Calculated properties

compound & symmetry & method & result & experimental value \\
\hline
As2 Hg3 S12 W7 & P-6 & HSE06 with spin-orbit coupling & band gap with spin-orbit coupling in HSE06 1.38 eV; spin splitting at the valence edge in HSE06 503 meV; spin splitting at the conduction edge in HSE06 21 meV; valley splitting of the valence edge in HSE06 503 meV; excess of the least direct gap over the band gap with spin-orbit coupling in HSE06 0.00 eV & - \\
Ag1 Bi1 Hg1 S3 & Cc & HSE06 with spin-orbit coupling & band gap with spin-orbit coupling in HSE06 1.34 eV; spin splitting at the valence edge in HSE06 32 meV; spin splitting at the conduction edge in HSE06 166 meV; valley splitting of the valence edge in HSE06 0.000 meV; excess of the least direct gap over the band gap with spin-orbit coupling in HSE06 0.14 eV & - \\
Ag1 Hg2 I1 Te2 & Cmc2_1 & HSE06 with spin-orbit coupling & band gap with spin-orbit coupling in HSE06 0.88 eV; spin splitting at the valence edge in HSE06 1 meV; Rashba coefficient of the valence edge in HSE06 0.10 eV Å; share of the valence edge's spins on one axis in HSE06 54 %; overall share of the valence edge's spins on one axis in HSE06 54 %; spin splitting at the conduction edge in HSE06 1 meV & - \\
CaBiO2Br & Cmcm & HSE06 with spin-orbit coupling & band gap with spin-orbit coupling in HSE06 4.11 eV; spin splitting at the valence edge in HSE06 0.000 meV; Rashba coefficient of the valence edge in HSE06 0.00 eV Å; spin splitting at the conduction edge in HSE06 0.000 meV; Rashba coefficient of the conduction edge in HSE06 0.00 eV Å; valley splitting of the valence edge in HSE06 0.000 meV & - \\
PbBeSiO4 & Cc & HSE06 with spin-orbit coupling & band gap with spin-orbit coupling in HSE06 5.02 eV; spin splitting at the valence edge in HSE06 14 meV; spin splitting at the conduction edge in HSE06 47 meV; valley splitting of the valence edge in HSE06 14 meV; excess of the least direct gap over the band gap with spin-orbit coupling in HSE06 0.04 eV & - \\
Bi2 I5 La1 Te2 & Pm & HSE06 with spin-orbit coupling & band gap with spin-orbit coupling in HSE06 0.50 eV; spin splitting at the valence edge in HSE06 193 meV; Rashba coefficient of the valence edge in HSE06 2.10 eV Å; share of the valence edge's spins on one axis in HSE06 58 %; overall share of the valence edge's spins on one axis in HSE06 56 %; spin splitting at the conduction edge in HSE06 276 meV & - \\
As2 Cd1 Te5 Tl2 & R3m & HSE06 with spin-orbit coupling & band gap with spin-orbit coupling in HSE06 0.32 eV; spin splitting at the valence edge in HSE06 102 meV; spin splitting at the conduction edge in HSE06 21 meV; Rashba coefficient of the conduction edge in HSE06 0.96 eV Å; share of the conduction edge's spins on one axis in HSE06 50 %; overall share of the conduction edge's spins on one axis in HSE06 50 % & - \\
Se1 Sn1 Te2 Tl4 & I4cm & HSE06 with spin-orbit coupling & band gap with spin-orbit coupling in HSE06 0.32 eV; spin splitting at the valence edge in HSE06 1 meV; Rashba coefficient of the valence edge in HSE06 0.14 eV Å; share of the valence edge's spins on one axis in HSE06 50 %; overall share of the valence edge's spins on one axis in HSE06 50 %; spin splitting at the conduction edge in HSE06 0.000 meV & - \\
rhombohedral CsGeI3 & - & HSE06 with spin-orbit coupling & band gap with spin-orbit coupling in HSE06 0.90 eV; spin splitting at the valence edge in HSE06 4 meV; Rashba coefficient of the valence edge in HSE06 0.39 eV Å; share of the valence edge's spins on one axis in HSE06 50 %; overall share of the valence edge's spins on one axis in HSE06 50 %; split-off energy of the conduction edge in HSE06 0.176 eV & band gap 1.6 eV \\
AuAsTe & Pca21 & HSE06 with spin-orbit coupling & band gap with spin-orbit coupling in HSE06 0.78 eV; spin splitting at the valence edge in HSE06 53 meV; spin splitting at the conduction edge in HSE06 86 meV; valley splitting of the valence edge in HSE06 0.000 meV; excess of the least direct gap over the band gap with spin-orbit coupling in HSE06 0.11 eV & - \\
wurtz-stannite AgCd2GaSe4 & Pmn2_1 & HSE06 with spin-orbit coupling & band gap with spin-orbit coupling in HSE06 1.53 eV; split-off energy of the valence edge in HSE06 0.337 eV; spin splitting at the valence edge in HSE06 0.000 meV; Rashba coefficient of the valence edge in HSE06 0.16 eV Å; share of the valence edge's spins on one axis in HSE06 98 %; overall share of the valence edge's spins on one axis in HSE06 97 % & band gap 1.7 eV (293 K, optical absorption edge) \\
Au1 Sb1 Te1 & Pca2_1 & HSE06 with spin-orbit coupling & band gap with spin-orbit coupling in HSE06 0.39 eV; spin splitting at the valence edge in HSE06 65 meV; Rashba coefficient of the valence edge in HSE06 1.04 eV Å; share of the valence edge's spins on one axis in HSE06 100 %; overall share of the valence edge's spins on one axis in HSE06 51 %; spin splitting at the conduction edge in HSE06 90 meV & - \\